Calculated properties

m-lithium zirconate by revPBE → volume 10.7 Å³/atom
orthorhombic Eu3Sb4S9 (space group Pnma, #62) by HSEsol → volume 23.8 Å³/atom; vs measured: volume = 24.77 Å³/atom (diffraction)
rhombohedral Na2Mg(CO3)2 (space group R-3, #148) by revPBE → volume 11.4 Å³/atom; vs measured: volume = 10.52 Å³/atom (diffraction)
β-gallium(II) sulfide by PET-OMATPES (a learned potential that was trained on r²SCAN), at its own relaxed structure and not DFT's → volume 22.0 Å³/atom; vs measured: volume = 21.57 Å³/atom (diffraction)